1. HfO2 in the antipolar orthorhombic phase, space group Pbca (No. 61), epitaxially strained to the (011) plane of the polar phase at +1% biaxial strain, in its own lowest-energy orientation: r2SCAN+rVV10 (remark: not checked against measurements) calculated band gap 4.8 eV
2. oxygen vacancy in a stack of (010)-oriented monoclinic HfO2 between two Mo(110) electrodes, interface 2, 2.2 Å from the electrode's outermost plane, site bonded to 2 Hf and 1 Mo, 9.4×10¹³ /cm²: HSE06 (remark: one site in one model; only its sign was checked against measurements) electron Schottky barrier shift (positive if the effective work function rises) -0.03 eV
3. clean NiAl(110) surface, Ni atom (bonded to 4 C, and to 2 Ni and 2 Al of the surface) of intact adsorbed Ni(CO)4, 1.08 nm⁻² coverage: r2SCAN on r2SCAN+rVV10 geometries (remark: partly dissociated, with a bond stretched by over 18%; at best metastable, as a reacted form is lower) net Bader charge of the nickel atom in the ground state 0.09 e, QTAIM charge of Ni in the presence of the core hole, including the hole's charge 0.33 e, adsorbate's uptake of Bader electrons in response to core ionisation (overstates the charge transfer) 0.69
4. a-InZnO (In:Zn = 1:3), O atom (bonded to 1 In and 3 Zn; 4.00 Å from the defect) at interstitial H (charge -1; as a hydroxyl; nearest metals Zn at 2.3 Å, Zn at 2.4 Å, In at 2.7 Å, Zn at 2.7 Å and Zn at 2.8 Å): r2SCAN (remark: not checked against measurements; a learned potential made the glass; it may ionize in a larger cell; metals trap two of the electrons, and in HSE06 such forms are almost never as stable as charge +1; without the cell's charged background, about 0.2 eV higher per unit of positive charge; with the core hole its sign may differ) initial-state chemical shift of the O 1s binding energy from its mean in the defect-free film -0.04 eV, initial-state ΔBE(O 1s) vs. the same atom without the defect -0.06 eV
5. LaGeI (space group P-3m1, #164): r2SCAN (remark: without dispersion, so weakly bound layers or chains may lie too far apart) lattice parameter a 4.421 Å, c 11.986 Å [experiment: a = 4.272, c = 11.835 Å]
6. 4H-SiC(11-20), otherwise H-terminated, reaction PH2* → PH* + H* (decomposition of an adsorbed fragment; the group's H moves to a surface C atom that is bonded to its site) at two bonded surface atoms (Si-PH2 and bare C), 1.07 nm² simulation cell: r2SCAN+rVV10 (remark: this method missed its lab check on barriers) activation barrier 1.02 eV, reverse barrier height Eb,rev 1.84 eV
7. beta-gallium oxide (space group C2/m, #12), vacancy–H defect pair (Vac_O–H_i), on O bonded to 3 Ga at 1.91 Å on average, magnetization 0 μB per cell at charge +3 and 1 μB per cell at charge +2, not the lowest-energy form at charge +3: HISS (remark: it has rearranged away from the named sites; one charge is never the lowest (negative U); the pair isn't bound at some charges; one vibration describes it poorly; from an extrapolated curve; such values missed their lab check) Huang–Rhys S of the final charge state +2 after a vertical transition at the geometry of charge state +3 55
8. dissociative attachment process e + MoCl5(AsH3) → Cl⁻ + MoCl4(AsH3) in the gas phase: PBE0-D3(BJ)//ωB97X-D3(BJ) (remark: not checked against measurements) minimum energy thermochemically required for the reaction at 0 K -1.71 eV
9. boron phosphide (space group F-43m, #216), vacancy-type Frank partial dislocation, b = 1/3⟨111⟩, line direction ⟨110⟩, stacking fault on (111), lowest-energy core structure found, dislocation dipole array with core separation 13 Å: r2SCAN (remark: not checked against measurements) most acute bond angle at the phosphorus core 56 deg, maximum bond angle at the P core 142 deg, minimum relative change in atomic Voronoi volume at the P core, relative to bulk -9.7 %, upper limit of the per-atom Voronoi volume change with respect to the perfect crystal, P core 29.1 %
10. low-density amorphous structure of InGaZnO4 at 4.75 grams per cubic centimetre, O atom (bonded to 2 In and 1 Ga; 2.73 Å from the defect) at interstitial H (charge +1; as a hydroxyl; nearest metals Ga at 2.4 Å, Zn at 2.6 Å, Ga at 3.2 Å, In at 3.2 Å and Ga at 3.4 Å): LAK on r2SCAN geometries (remark: such values missed their lab check; a learned potential made the glass; includes a lasting rearrangement of the glass) oxygen-17 quadrupolar coupling C_Q 4.84 MHz
11. silicon (100)-(2×1) surface with one NH2 group and one hydrogen atom per dimer and the groups lined up on one side of the row, band of the wag of NH2 bonded to Si (mixed with the Si-N stretch of NH2 bonded to Si; 4 modes per cell) at the reacting site before the step N-H* + MoO2Cl2 → N-MoO2Cl* + HCl, slab model with a cell area of 1.2 nm²: PBEsol (remark: not checked against measurements) IR intensity per cell with the field normal to the surface 200 km/mol
12. F- and NH-containing amorphous Si3N4 after atomic rearrangement, recoil ejection of SiF from the surface, outward momentum normal to the surface imparted to the entire SiF moiety, attached via 3 Si–N bonds with its Si lying 1.49 Å beneath the topmost atom, 1.16 nm² simulation cell, 0 K: r2SCAN molecular dynamics (remark: not checked against measurements; a learned potential made the glass) estimated outward translational kinetic energy of emitted SiF far from the surface, given a recoil of 16.52 eV 0.68 eV, estimated outward translational kinetic energy of emitted SiF far from the surface, given a recoil of 17.43 eV 1.66 eV
13. CuAl2 (space group I4/mcm), C migration by the interstitial mechanism, at the highest saddle for diffusion along [001], C next to 5 Al and 2 Cu: r2SCAN C Bader charge -2.70 e, carbon atomic volume V from Bader partitioning 16.9 Å³
14. Ta(HCl)(NH)Cl3* on the N-terminated ε-TaN(10-11) surface: r2SCAN+rVV10//rev-vdW-DF2 (remark: the same calculation in rev-vdW-DF2 missed its lab check; some starts fell apart, so it may be short-lived) ΔE_form (ref. Ta(s), HCl(g), NH3(g), H2(g)) -7.55 eV
15. MoOCl4 on amorphous SiO2 with 4.1 OH/nm², 0.69 intact molecules per nm²: RPA+rSE@PBEsol//r2SCAN+rVV10 (remark: not checked against measurements; one small patch, and a learned potential made the glass; the surface is metastable, as it has a lower form) ΔE_ads (negative means binding) -0.98 eV
16. AlN in the flat-layer P6_3/mmc-type hexagonal structure (planarity imposed), with Mg on 25% and Ta on 12.5% of cation sites, εxx = εyy = +2% referred to the wurtzite phase's (0001) plane, one SQS realization, Al30Mg12Ta6N48: HSE06 on r2SCAN+rVV10 geometries (remark: not checked against measurements) energy relative to the wurtzite film 107.5 meV per formula unit
17. planar-constrained hexagonal h-GaN with 8.33% of the cations replaced by Sc, εxx = εyy = -3% referred to the wurtzite phase's (0001) plane, one SQS realization, Ga44Sc4N48: r2SCAN (remark: not checked against measurements) lattice parameter a 3.116 Å, lattice parameter c 5.909 Å
18. CCHCHCHC(C)CHC(ads) → CCHC(C)CHCHCC(ads) + H(ads) on Ru(0001) at an O precoverage of 3.9 nm⁻², periodic surface cell of 1.02 square nanometres: harmonic transition-state theory on RPBE//rev-vdW-DF2 (remark: the layer rearranges into a higher form than its reference, and a lower one may exist) 300 °C reverse rate constant per site at unit coverages, log10(k/s⁻¹) 6.9
19. initially bare Cu(100), after adsorbing 1.0 Br per nm², 1.01 nm² cell: rev-vdW-DF2//r2SCAN+rVV10 (remark: r2SCAN+rVV10 missed its lab check on level shifts) Φ 4.79 eV, Δφ vs. the unmodified surface 0.04 eV
20. Pd5SnP (space group P4/mmm, #123), cell and coordinates from the r²SCAN meta-GGA: r2SCAN product of bulk resistivity and electron mean free path for current along a, with constant mean free path 14.5 ×10⁻¹⁶ Ω m², (ρ₀λ)_c, constant mean free path 14.0 ×10⁻¹⁶ Ω m², constant-mean-free-path ρλ (harmonic mean over the three principal axes) 14.3 ×10⁻¹⁶ Ω m²
21. GaN(0001), with H on three in four of the top Ga atoms, surface Ga atom (bonded to H and 3 N; level with the surface's top heavy atom; one of 9 alike): r2SCAN ΔSCF on r2SCAN+rVV10 geometries (remark: its lab check passed, but had no case like this; the slab has an unscreened polarization field; its calibration, in a metal, may not carry over) Ga 2p3/2 XPS binding energy on the vacuum scale with single-line experimental calibration 1122.49 eV
22. N occupying the oxygen site in amorphous 1:2:1 In-Ga-Zn oxide, mean over sites, EF = E_CBM, vs. ½N2 and ½O2: HSE06 (remark: a learned potential made the glass; not checked against measurements, and a related check on crystals missed; a single hole may be bound too weakly) defect formation energy, q = 0 4.60 eV
23. gas-phase ion-pair formation e⁻ + SnMe3(vinyl) → SnMe3⁺ + C2H3⁻ + e⁻: r2SCAN-D4//ωB97X-D3(BJ) (remark: not checked against measurements) minimum energy thermochemically required for the reaction at 0 K 8.95 eV
24. the gas-phase reaction RhCp(chd) → RhCp + chd, chd: 1,3-cyclohexadiene: a collision-limit estimate on CCSD(T)//PBE0-D3(BJ) (remark: not checked against measurements) log10 of the upper limit to the high-pressure-limit rate constant (s⁻¹) at 200 °C -19.5, log10 of the upper limit to the high-pressure-limit rate constant (s⁻¹) at 300 °C -12.6, log10 of the upper limit to the high-pressure-limit rate constant (s⁻¹) at 400 °C -7.8
25. rutile cell of 8 TiO2 formula units in which tin replaces 1 of the titanium atoms, C2/m symmetry, under stress-free conditions: HSE06 on r2SCAN+rVV10 geometries (remark: not checked against measurements) calculated band gap 3.5 eV
26. BN (space group F-43m), coherent twin boundary on (111), a rotation twin, under 2% tensile biaxial strain in the plane: r2SCAN excess volume per unit fault area, ΔV/A 0.021 Å, fault-induced potential step ΔV (electron potential energy), crossing towards the cation face 0.053 eV
27. O vacancy near the interfaces of HfO2 over SiO2 on Si(110), 0.6 Å into the amorphous SiO2 from interface 2, the first interface of SiO2 with HfO2, at a site bonded to 2 Hf + 1 Si: HSE06 (remark: one site in one model) M_tot (spin) for charge state +2 0.00 μB, minimum Si-Hf distance across the vacancy (q = +2) 3.51 Å
28. a-InZnO (In:Zn = 2:1), Zn atom (bonded to 4 O at 1.90 to 2.08 Å), quenched, defect-free, sample ID 2: r2SCAN (remark: such values missed their lab check; a learned potential made the glass; the sign means little, as η is near 1) C_Q (e²qQ/h) of ⁶⁷Zn 24.2 MHz, asymmetry parameter η of the electric field gradient tensor 0.92
29. an O vacancy in a stack of amorphous HfO2 between TiN(001) electrodes, 2.0 Å from the electrode's outer plane at interface 1, at a site bonded to 2 Hf + 1 Ti, 8.6×10¹³ per cm²: LAK (remark: one site in one model; not checked against measurements) E_f at the electrode's EF (O2 molecule reference) 5.99 eV, ΔE_scav for O from this site to an interstitial position in the bulk-like part of the electrode (< 0 favourable) 7.90 eV, ΔE_scav for O from this site into a N vacancy already present in the electrode (< 0 favourable) 1.48 eV, interface segregation energy of O from this site, nearer interface (negative if favourable) 1.75 eV
30. monolayer of MoS2, then modified (added O: 0.7 per nm²), recoil ejection of SO from the surface, outward momentum normal to the surface imparted to the entire SO moiety, attached via 3 S–Mo bonds with its S lying 1.47 Å beneath the topmost atom, 1.40 nm² simulation cell, 0 K: r2SCAN molecular dynamics (remark: not checked against measurements) estimated outward translational kinetic energy of emitted SO far from the surface, given a recoil of 4.398 eV 0.11 eV, estimated outward translational kinetic energy of emitted SO far from the surface, given a recoil of 4.549 eV 0.50 eV, estimated outward translational kinetic energy of emitted SO far from the surface, given a recoil of 4.706 eV 0.73 eV, estimated outward translational kinetic energy of emitted SO far from the surface, given a recoil of 5.386 eV 1.53 eV
31. amorphous Ga-Zn oxide (Ga:Zn = 1:5), O atom (bonded to 4 Zn; 2.99 Å from the defect) at an O vacancy (charge 0; the missing O was bonded to 4 Zn; nearest metals Zn at 1.6 Å, Zn at 1.7 Å, Zn at 1.7 Å, Zn at 1.9 Å and Zn at 3.7 Å): r2SCAN (remark: such values missed their lab check; a learned potential made the glass) oxygen-17 quadrupolar coupling C_Q -2.25 MHz, asymmetry parameter η of the electric field gradient tensor 0.45
32. amorphous mixed oxide of indium, gallium and zinc in the atomic proportions 1:1:4, Ga atom (bonded to 4 O at 1.81 to 1.87 Å) (the higher in coupling of 2 such), quenched, defect-free, sample ID 3: r2SCAN with semicore states (remark: such values missed their lab check; a learned potential made the glass) ⁷¹Ga quadrupolar coupling constant C_Q -11.0 MHz